Experiment gives InN (F-43m) a highest zone-centre phonon of 457 cm⁻¹ (film, Raman scattering). wurtzite InN (P6_3mc, No. 186) (at 3 GPa) was studied in DFT (PBEsol) (remark: without LO-TO splitting), where its highest zone-center phonon equals 577 cm-1.